Calculated properties

crystal & symmetry & case & functional & remark & result & measured \\
\hline
Ca$_{2}$MnSbO$_{6}$ & P2$_{1}$/m & - & r2SCAN meta-GGA & not the ground state & unit-cell edge length a 5.520 Å; unit-cell edge length b 7.609 Å; lattice parameter c 5.605 Å & - \\
Cu3Au-type PtCu$_{3}$ & - & point defect Pd$_{Pt}$, 1 of 8 replaced & r2SCAN meta-GGA & - & unit-cell edge length a 3.682 Å; ⟨d$_{NN}$⟩ (dopant site, 12-fold coordination) 2.603 Å; atomic volume change ΔΩ/Ω$_{0}$ -0.107 % & - \\
Nb2AlC MAX phase & P63/mmc & Ag substituting for Al, 12.5% Ag & r2SCAN meta-GGA & - & unit-cell edge length a 3.111 Å; lattice parameter c 14.02 Å; ⟨d$_{NN}$⟩ (dopant site, 12-fold coordination) 3.014 Å; atomic volume change ΔΩ/Ω$_{0}$ 0.970 % & - \\
Ca$_{2}$Au$_{3}$InAl$_{4}$ & P$\bar{4}$m2 & - & r2SCAN meta-GGA & - & unit-cell edge length a 4.348 Å; lattice parameter c 10.97 Å; ρ 7.156 g/cc; mean nearest-neighbor separation 2.710 Å; average distance between Al and its 4 nearest neighbours 2.616 Å & - \\
SnC$_{2}$O$_{4}$ & C2/c & point defect Si$_{C}$, 1 of 12 replaced & r2SCAN+rVV10 & - & unit-cell edge length a 10.55 Å; unit-cell edge length b 5.342 Å; lattice parameter c 8.041 Å; ⟨d$_{NN}$⟩ (dopant site, 2-fold coordination) 1.586 Å; atomic volume change ΔΩ/Ω$_{0}$ 0.515 % & - \\
Ti$_{2}$TaNi & P4/mmm & - & r2SCAN meta-GGA & - & unit-cell edge length a 2.926 Å; lattice parameter c 7.253 Å; ρ 8.970 g/cc; mean nearest-neighbor separation 2.679 Å; average distance between Ni and its 8 nearest neighbours 2.602 Å & - \\
Pb$_{2}$SeTe & C2/m & - & r2SCAN meta-GGA & doubtful: the cells may differ in a second way, such as a distortion that only some of them made, so their differences needn't come from the stated change & unit-cell edge length a 7.778 Å; unit-cell edge length b 13.53 Å; lattice parameter c 7.813 Å & - \\
Ga2Ge2O7 & P21/c & Bi substituting for Ge, 1 in 8 & HSE06 hybrid DFT & - & unit-cell edge length a 5.072 Å; unit-cell edge length b 9.851 Å; lattice parameter c 5.600 Å; ⟨d$_{NN}$⟩ (dopant site, 4-fold coordination) 2.075 Å; atomic volume change ΔΩ/Ω$_{0}$ 2.532 % & - \\
BaCu$_{4}$P$_{2}$ & R$\bar{3}$m & point defect Cd$_{Cu}$ (6-fold site), 1 of 16 replaced & r2SCAN meta-GGA & - & unit-cell edge length a 4.109 Å; lattice parameter c 24.53 Å; ⟨d$_{NN}$⟩ (dopant site, 6-fold coordination) 2.685 Å; atomic volume change ΔΩ/Ω$_{0}$ 2.860 % & - \\
Ti$_{4}$MnCu & P4/mmm & - & r2SCAN meta-GGA & - & unit-cell edge length a 2.972 Å; lattice parameter c 10.05 Å & - \\
NbPd2 & Immm & In substituting for Pd, 1 in 18 & r2SCAN meta-GGA & - & unit-cell edge length a 2.825 Å; unit-cell edge length b 3.973 Å; lattice parameter c 8.438 Å; ⟨d$_{NN}$⟩ (dopant site, 12-fold coordination) 2.855 Å; atomic volume change ΔΩ/Ω$_{0}$ 1.335 % & - \\
ZnAl$_{4}$O$_{7}$ & C2/c & - & r2SCAN meta-GGA & - & unit-cell edge length a 12.62 Å; unit-cell edge length b 8.937 Å; lattice parameter c 5.126 Å & - \\
Ta$_{4}$Mo$_{5}$ & I4/mmm & point defect Zr$_{Ta}$, 1 of 12 replaced & r2SCAN meta-GGA & - & unit-cell edge length a 9.686 Å; lattice parameter c 3.206 Å; ⟨d$_{NN}$⟩ (dopant site, 14-fold coordination) 3.017 Å; atomic volume change ΔΩ/Ω$_{0}$ 0.674 % & - \\
Sc$_{2}$Ni & Fd$\bar{3}$m & point defect Fe$_{Ni}$, 1 of 8 replaced & r2SCAN meta-GGA & - & unit-cell edge length a 12.05 Å; ⟨d$_{NN}$⟩ (dopant site, 12-fold coordination) 2.843 Å; atomic volume change ΔΩ/Ω$_{0}$ -0.428 % & - \\
SrCu$_{3}$O$_{4}$ & P4/mmm & - & GGA-PBEsol & - & unit-cell edge length a 5.445 Å; lattice parameter c 3.543 Å & SrCu3O4 (P4/mmm): a = 5.42 Å (film, 30 nm, electron diffraction) \\
BiSb$_{3}$Te$_{6}$ & Pm & - & r2SCAN+D3(BJ) & - & unit-cell edge length a 7.463 Å; unit-cell edge length b 4.301 Å; lattice parameter c 10.77 Å; ρ 6.604 g/cc; mean nearest-neighbor separation 3.013 Å; β angle of the conventional unit cell 102.9 degrees & - \\